Calculated properties

* InGaAsSb (#25), neutral Sb-on-As antisite, 32-atom cell, from the pure elements: PET-OMat-S+D3(BJ) (machine-learned potential) ΔEf 0.28 eV
* Ag3AuAs4O12 (#5): PBE+D4 CBM effective mass 0.59 mₑ
* HfNbSe4 (#10): optB86b-vdW average DOS within approximately ±0.2 eV of the Fermi level 0.428 states/eV per atom
* Y3C2I (#164), neutral vacancy on the Y sublattice (6-fold site), 24-atom cell: DFT-PBE total magnetization of the cell 2.938 Bohr magnetons, maximum local spin moment 0.306 Bohr magnetons
* HfZrC2 (R-3m): DFT (LDA) average DOS within approximately ±0.4 eV of the Fermi level 0.158 states/eV per atom
* MgZnO2 (P-4m2): PBE+D3 volume per atom 12.1 A^3/atom
* ZnCdSeTe (#8): DFT-PBEsol frequency of the highest optical mode at Γ in the computed cell 211.5 cm^-1, Cd2SeTe–Zn2SeTe mixing energy (P3m1 endmembers as reference) 15.06 meV per atom
* In2AlP3 (#156): DFT-PBE unit-cell parameter a 4.106 Å, lattice parameter c 10.07 Å
* CdZn3O4(010) (#8), 8.3 Å film: WC E_vac − E_CBM 4.95 eV
* SnGe2Si (#8): GFN1-xTB (tight binding) Ge3Si–Sn3Si mixing energy (R3m endmembers as reference) -161.2 meV per atom
* tetragonal SiS2 (I-42d), As substituting for S, 6.25% As: DFT-PBE unit-cell parameter a 5.636 Å, lattice parameter c 8.821 Å, average distance from the impurity site to the 2 nearest atoms 2.377 Å, change in average atomic volume 1.046 %
* W4Se7Te (#6), neutral vacancy on the Se sublattice (site 7 of 7), 24-atom cell, from the pure elements: DFT-PBE (remark: doubtful: it includes the strain energy of another functional's geometry) ΔEf 2.80 eV
* Cd2SSe (#156), substitutional Au on the Cd site (next to 3 S and 1 Se), 1 in 18: DFT-PBE (remark: doubtful) total magnetization of the cell 0.217 Bohr magnetons, maximum local spin moment 0.050 Bohr magnetons
* Na4SeS5 (#8): DFT-PBEsol volume per atom 20.9 A^3/atom
* Mg2CdZnO4 (#6), substitutional Fe on the Zn site, under -1% of biaxial strain in the (001) plane (on the ordered crystal's own axes), 1 in 4: DFT-r2SCAN (remark: doubtful: the moment doesn't fit the electron count, so bands are partly filled on this k-mesh) total magnetization of the cell 4.303 Bohr magnetons, maximum local spin moment 3.770 Bohr magnetons
* Al8As3PSb4 (#119): DFT-PBEsol formation energy -0.25 eV/atom
* rubidium germanium trichloride(100) (#11), 5.5 Å film: DFT-PBEsol E_vac − E_CBM 2.47 eV
* Bi2AsSbSe3Te3, sheet: revPBE (remark: doubtful) E_vac − E_CBM 4.54 eV
* CuAlSn2O6 (#146), substitutional Ga on the Al site, 1 in 4: DFT-PBE unit-cell parameter a 5.345 Å, lattice parameter c 13.91 Å, average distance from the impurity site to the 6 nearest atoms 2.044 Å, change in average atomic volume 1.168 %
* thallium monoiodide, (110) film, about 15 Å thick, with In for the outermost Tl: DFT-r2SCAN valence band maximum below the vacuum level 5.19 eV
* Ti4Ge3Si5 (#5), substitutional Sb on the Si site (next to 3 Ge, 2 Si and 5 Ti), 6.67% Sb: DFT-PBEsol average DOS within approximately ±0.4 eV of the Fermi level 0.347 states/eV per atom
* NiBrI (#160), substitutional Cl on the Br site, 1 in 8: PBE+D3(BJ) (remark: doubtful) lattice parameter c 18.24 Å
* TaNbC2 (P-6m2): DFT-PBE formation energy -0.49 eV/atom
* thallium monochloride (#63): HSE06@PBE calculated maximum bandgap in the neighbourhood of the Fermi energy 3.120 eV, calculated E_gap (HOMO-LUMO) 3.120 eV [expt.: TlCl (cubic, Pm-3m): band gap = 3.2 eV]
* CoCuAl2(100) (#31), 4.1 Å film: DFT-PBEsol average nearest-neighbor distance 2.387 Å, slab thickness between the outermost nuclei 2.508 Å, shortest interatomic distance 2.365 Å
* SrTe2O6 (Cmcm): r2SCAN+D4 hole effective mass (harmonic mean over directions) 2.233 mₑ
* SrFI, sheet: PBE0@PBE calculated energy gap 6.46 eV
* zinc-blende AlAs (F-43m): GFN1-xTB (tight binding) volume per atom 21.7 A^3/atom [expt.: volume = 22.67 Å³/atom (diffraction)]
* LuNi4P2(001) (#136), 3.5 Å film: DFT-r2SCAN (remark: doubtful: it includes the strain energy of another functional's geometry) γ_surf 1.96 J/m^2
* LiLaTi2O6 (Pmm2), Hf substituting for Ti, 1 in 8: r2SCAN+D3(BJ) (remark: doubtful: it includes the strain energy of another functional's geometry) substitution energy E_sub -0.68 eV
* SnSi5 (#156): DFT-HSE06 calculated energy gap 0.58 eV
* Y3InAs2Br6 (#69): WC formation energy -1.33 eV/atom